crystal & symmetry & case & theory & remark & result & experiment \\
\hline
Zn3Cd4Te7 & No. 160 & - & DFT-HSE06 & - & theoretical maximum bandgap in the neighbourhood of the Fermi energy 1.579 eV; theoretical electronic gap between occupied and empty levels 1.579 eV & - \\
CaPt4Ge2 & P42/mnm & (001) surface, 9.8 Å film & MACE-MPA-0 (machine-learned potential) & - & surface energy per unit area 1.33 J m⁻² & - \\
LiLuS2 & I41/amd & (001) surface, 8.1 Å film & r²SCAN+D3(BJ) & - & IP 5.24 eV & - \\
AlAuTa2 (110) surface & No. 99 & 10.1 Å thick & HSEsol & - & theoretical band gap 0.00 eV & - \\
zircon-type VScO4 & No. 141 & - & DFT-HSE06 & - & unit-cell edge length a 6.775 Å; c 6.098 Å; mass per unit volume 3.794 g cm⁻³; avg. NN distance rNN 1.764 Å; minimum atomic pair distance r_min 1.690 Å & a = 6.779, c = 6.132 Å (powder X-ray diffraction), density = 3600 kg/m³ \\
Cu2La2O5 & No. 55 & Be atom occupying a Cu lattice site, 1-in-8 replacement & DFT-HSE06 & doubtful: it includes the strain energy of another functional's geometry & substitutional energy -3.70 eV & - \\
AlGa7P6As2 & No. 35 & Sn atom occupying an As lattice site, 1-in-4 replacement & DFT-r2SCAN & - & substitutional energy 1.93 eV & - \\
Pd3Fe & No. 139 & - & DFT-HSE06 & - & density of electronic states g(E) within roughly 0.2 eV on either side of the Fermi level 0.333 states/eV per atom; spin polarization ratio near the Fermi energy -27.47 %; largest atomic spin magnetic moment 3.771 Bohr magnetons & Pd3Fe (ordered AuCu3 type, Pm-3m): ordered moment = 2.73 μB (for Fe) \\
Ni8Sc3Mg & No. 8 & - & DFT-r2SCAN & - & unit-cell edge length a 8.348 Å; cell length b 4.819 Å; c 8.360 Å & - \\
Bi4Au3AgSr4 & No. 215 & - & DFT-PBEsol & - & polycrystalline shear modulus in the Voigt-Reuss-Hill approximation 21.02 GPa; E_VRH 55.29 GPa; maximum phonon frequency at Γ (simulation cell) 138.0 cm-1; enthalpy of mixing ΔH_mix from the F-43m end members SrAuBi and SrAgBi 1.735 meV atom⁻¹; Hill-averaged Poisson ratio 0.315; longitudinal wave velocity of the polycrystalline aggregate 2.959 km/s & - \\
Zn4RuSc2 (100) surface & No. 129 & 16.7 Å thick & DFT-HSE06 & - & density of electronic states g(E) within roughly 0.2 eV on either side of the Fermi level 0.159 states/eV per atom & - \\
AlYO3 (010) surface & No. 26 & 11.3 Å thick & vdW-DF & doubtful: it includes the strain energy of another functional's geometry & surface energy per unit area 1.38 J m⁻² & - \\
Sn2PdCo (10-10) surface & No. 164 & 6.8 Å thick & DFT-PBEsol & - & work function φ 4.20 eV & - \\
cubic CeO2 & - & Ge atom occupying an O lattice site, x_Ge = 6.25% & DFT-PBEsol & - & average bond length at the dopant site (4 nearest neighbors) 2.424 Å; relative change in mean atomic volume 7.048 % & - \\
BiSn2Au (11-20) surface & No. 160 & 4.3 Å thick & DFT-r2SCAN & - & avg. NN distance rNN 2.851 Å; geometric slab thickness excluding atomic radii 3.228 Å; minimum atomic pair distance r_min 2.740 Å & - \\
Ni2La2O5 & No. 84 & - & DFT-PBEsol & - & lowest optical-branch frequency at the BZ center (negative for an imaginary mode) 99.91 cm-1 & - \\
Sc6As2S & No. 12 & - & AM05 & - & density of electronic states g(E) within roughly 0.4 eV on either side of the Fermi level 0.961 states/eV per atom & - \\
Ba2SiO2S2 (010) surface & No. 11 & 12.1 Å thick & DFT-HSE06 & - & theoretical min. direct gap 4.418 eV & - \\
SnZnS2 & P63mc & - & MGGAC & - & theoretical maximum bandgap in the neighbourhood of the Fermi energy 0.783 eV; theoretical electronic gap between occupied and empty levels 0.783 eV & - \\
Cu4Ag2Ni (11-20) surface & No. 160 & 4.0 Å thick & r²SCAN+rVV10 & - & largest atomic spin magnetic moment 0.785 Bohr magnetons & - \\
Cu5AgNi (100) surface & No. 107 & 3.9 Å thick & DFT-r2SCAN & doubtful: it includes the strain energy of another functional's geometry & surface energy per unit area 1.69 J m⁻² & - \\
ordered HfS0.5Se1.5 & No. 31 & atomically thin sheet, 1L & HSE06+D3 & - & average electron effective mass 0.35 m_e & - \\
Ti2Cr2C3 & C2/m & (001) surface, 4.8 Å film & DFT-r2SCAN & - & avg. NN distance rNN 1.950 Å; geometric slab thickness excluding atomic radii 3.036 Å & - \\
In3Pd4Mg & No. 139 & neutral vacancy on the Mg sublattice, 32-atom host supercell, chemical potentials taken from the elemental phases & DFT-PBEsol & - & energy of formation 2.32 eV & - \\
Nb2PdS2Se4 & No. 12 & atomically thin sheet, 1L & optB88-vdW & - & density of electronic states g(E) within roughly 0.2 eV on either side of the Fermi level 0.186 states/eV per atom & - \\
AlIn6Sb7 & No. 119 & neutral vacancy on the Sb sublattice (site 4 of 4), 28-atom host supercell, chemical potentials taken from the elemental phases & optB88-vdW & doubtful: it includes the strain energy of another functional's geometry & energy of formation 1.37 eV & - \\
CuPt6Fe & No. 123 & Zn atom occupying a Fe lattice site, 1-in-4 replacement & DFT-PBEsol & - & substitutional energy -0.50 eV & - \\
VCsAs2S7 & No. 5 & - & TM & doubtful: it includes the strain energy of another functional's geometry & formation energy -0.54 eV/atom & - \\
SnSc5Se4 & No. 87 & - & WC & - & density of electronic states g(E) within roughly 0.4 eV on either side of the Fermi level 0.538 states/eV per atom & - \\
NiCoRu & No. 107 & - & DFT-HSE06 & doubtful: the run may have ended in a false, metastable or unconverged electronic or spin state & density of electronic states g(E) within roughly 0.4 eV on either side of the Fermi level 0.405 states/eV per atom; spin polarization ratio near the Fermi energy -19.64 %; largest atomic spin magnetic moment 2.146 Bohr magnetons & - \\
C15 Pd2Ca & No. 227 & Na atom occupying a Ca lattice site, x_Na = 12.5% & DFT-r2SCAN & - & density of electronic states g(E) within roughly 0.4 eV on either side of the Fermi level 0.437 states/eV per atom & - \\
Cr3KCs2Te6 & No. 12 & - & DFT-r2SCAN & - & hole effective mass (harmonic mean over directions) 0.405 m_e; polycrystalline shear modulus in the Voigt-Reuss-Hill approximation 20.69 GPa; E_VRH 51.69 GPa; largest atomic spin magnetic moment 3.403 Bohr magnetons; enthalpy of mixing ΔH_mix from the R-3m end members CsCrTe2 and KCrTe2 10.46 meV atom⁻¹; Hill-averaged Poisson ratio 0.249 & - \\